Computed values

At the TASK level, Ba3Zr2PbO9 (P-3m1) (-2.25% biaxial strain in the (0001) plane) shows a theoretical Eg (direct) of 4.292 eV.

At the LDA level, Ba₂ZnH₆ (P3̄m1, trigonal) (+2.4% (0001) biaxial strain) shows a theoretical Eg (direct) of 1.178 eV.

At the AK13 level, Mg₂OS (Pmmn, orthorhombic) (+1.6% (001) biaxial strain) shows a theoretical Eg (direct) of 5.021 eV.

In the lab, PtS (P42/mmc) shows an optical gap of 0.8 eV (298 K). At the HSE06 level, cooperite (PtS) shows a theoretical Eg (direct) of 1.818 eV.

At the PBEsol level, Ca₂TeCl₂ (P3̄m1, trigonal) shows a theoretical Eg (direct) of 3.175 eV.

According to PBEsol, Al₂STe₂ (Imm2, orthorhombic) (in the unit cell of Ga₂STe₂) has a theoretical Eg (direct) of 2.186 eV.

Experimentally, unstrained KBe2BO3F2 (R32) has an optical gap of 8.45 eV (UV absorption edge). According to MN12-SX, KBe₂BO₃F₂ (R32, rhombohedral) (-0.75% (101̄0) biaxial strain) has a theoretical Eg (direct) of 7.738 eV.

According to HSE06, Cd₆S₄SeTe (P3m1, trigonal) has a theoretical Eg (direct) of 0.669 eV.

According to B3LYP, tetragonal SiS2 (I-42d) has a theoretical Eg (direct) of 4.826 eV.

At the r2SCANh level, ordered PbS₀.₂₅Se₀.₅Te₀.₂₅ (R3m, rhombohedral) shows a theoretical Eg (direct) of 1.866 eV.

At the HSE06+D3(BJ) level, Sn₂SiS₂Se₄ (P3m1, trigonal) (in the unit cell of Sn₂GeS₂Se₄) shows a theoretical Eg (direct) of 1.482 eV.

According to SG4, ordered Rb₀.₅Na₀.₅MgSb (P4mm, tetragonal) has a theoretical Eg (direct) of 0.920 eV.

When unstrained LiNbO3 (R3c) is measured, the smallest direct gap is 3.9 eV (single crystal, 298 K, direct transition). At the PBEsol level, ferroelectric LiNbO₃ (R3c, rhombohedral) (-1% (0001) biaxial strain) shows a theoretical Eg (direct) of 3.557 eV.

At the HISS level, Mg₃PbSe₄ (I4̄2m, tetragonal) shows a theoretical Eg (direct) of 3.078 eV.

According to HSE06, Mg2ZnSe2Te (I-4m2) (on the lattice of Cd2ZnSe2Te) has a theoretical Eg (direct) of 2.391 eV.

According to rSCAN, Sr2AuP (Fm-3m) has a theoretical Eg (direct) of 1.245 eV.

According to PBEsol, KLuSe₂ (P3̄m1, trigonal) (-1% (101̄0) biaxial strain) has a theoretical Eg (direct) of 2.314 eV.

According to r2SCAN+rVV10, TlSe-type KInS₂ has a theoretical Eg (direct) of 2.730 eV.

At the evGW0@r2SCAN level, ordered ZnSe₀.₆S₀.₂Te₀.₂ (Cm, monoclinic) (+2% (001) biaxial strain) shows a theoretical Eg (direct) of 2.463 eV.

At the AM05 level, VRuSb (F4̄3m, cubic) (in the unit cell of VFeSb) (remark: doubtful: the gap is so narrow that the bands may be crossed or inverted) shows a theoretical Eg (direct) of 1.185 eV.

According to HSE06, BaCaAgBi (F4̄3m, cubic) has a theoretical Eg (direct) of 0.620 eV.

According to HSE06, Hg₂V₂O₇ (C2/m, monoclinic) has a theoretical Eg (direct) of 3.424 eV.

According to rSCAN, CaAgP (P63/mmc) has a theoretical Eg (direct) of 0.463 eV.

According to TASK, Zn₄PbGeO₈ (F4̄3m, cubic) has a theoretical Eg (direct) of 1.216 eV.